According to r2SCAN, Al2Ge3Mg3O12 garnet has a mean atomic volume of 10 A^3/atom.

At the HSE06 level, Ge4Se9 in #29 shows a calculated energy gap of 2.3 eV.

At the r2SCAN level, the AlTiZr (11-20) surface in #194 shows a specific surface energy of 1.9 J/m².

Experiment gives MgZn2O3 (alloy, P63mc) a band gap of 3.99 eV (film, optical transmission). At the HSE06 level, MgZn2O3 in Cmc21 shows a calculated minimum direct energy gap of 3.41 eV, a D_calc of 4.72 g/cm³ and a formation energy ΔE_cp relative to the most competing phases of 25 meV atom⁻¹.

At the r2SCAN+rVV10 level, BiCuO8W2 in #12 shows a net magnetic moment μ of 0.0 μB/atom.

At the r2SCAN level, Ag2PtS in #63 shows a mean atomic volume of 18 A^3/atom.

At the r2SCAN level, Ta2NbPt3 in Pmma shows a shear elastic modulus of 125 GPa and a Young's modulus of 322 GPa.

According to r2SCAN+rVV10, AsPrTe in #62 has a bulk modulus B of 67 GPa.

At the r2SCAN+rVV10 level, the As4Te4 (10-1) surface in #14 shows a specific surface energy of 0.2 J/m².

According to r2SCAN, the PdRe3 (11-20) surface in #194 has a specific surface energy of 3.0 J/m².

At the r2SCAN level, the (101) surface of LuRuB2 in Pnma shows a work function Φ of 2.7 eV.

According to r2SCAN, Al3LaRh2 in #63 has a ΔH_f of -0.9 eV/atom.